Simulation summary

Compound & Space group & Case & Theory & Calculated band gap [eV] & experiment \\
\hline
Pb$_2$TiVS$_6$ & Pmm2 & - & DFT-PBEsol & 0.0 & - \\
CsAgF$_3$ & I4/mcm & +2.4% biaxial strain in (001), no Poisson relaxation & WC & 0.0 & - \\
WReO6 & Pmma & - & DFT-HSE06 & 0.0 & - \\
Mo$_2$CoNiP$_2$ & P-62m & biaxially strained by -1% in the (0001) plane & DFT-PBE & 0.0 & - \\
GaSiGe$_2$ & P2 & - & MS2 & 0.0 & - \\
Ba2ZrSnO6 & P4/mmm & - & HSE06@PBE & 5.2 & BaZr0.5Sn0.5O3 (alloy, Pm-3m): band gap 4.2 eV (UV-vis diffuse reflectance at room temperature) \\
TiGeO$_4$ & Pmmm & uniaxial strain ε = +1% along [100] & DFT-PBE & 1.2 & - \\
SrPbHf$_2$O$_6$ & Pmm2 & - & rSCAN & 3.7 & - \\
LiSbSe$_2$ & Cm & biaxially strained by +3% in the (001) plane & DFT-r2SCAN & 0.2 & - \\
HfO$_2$ & P4$_2$/mnm & with the lattice vectors of TiO$_2$ & HSEsol & 5.9 & unstrained HfO2 (P21/c): band gap 5.9 eV \\
NbZr$_2$O$_6$ & P-3m1 & biaxially strained by +3.6% in the (0001) plane & DFT (LDA) & 0.0 & - \\
CsKPtF6 & F-43m & +2% uniaxial strain along [111] & rSCAN & 3.2 & - \\
KPb$_2$O$_6$I & Fm-3m & - & HSE06@PBE & 3.7 & - \\
elpasolite Rb$_2$KVF$_6$ & - & uniaxial strain ε = -1.2% along [111] & WC & 0.0 & - \\
hawleyite (CdS) & - & - & PBE0@PBE & 2.8 & band gap 2.4 eV (sphalerite) \\
ordered Hf$_{0.5}$Zr$_{0.5}$Cl$_4$ & P2 & biaxially strained by +2% in the (100) plane & HSE06@PBE & 5.2 & - \\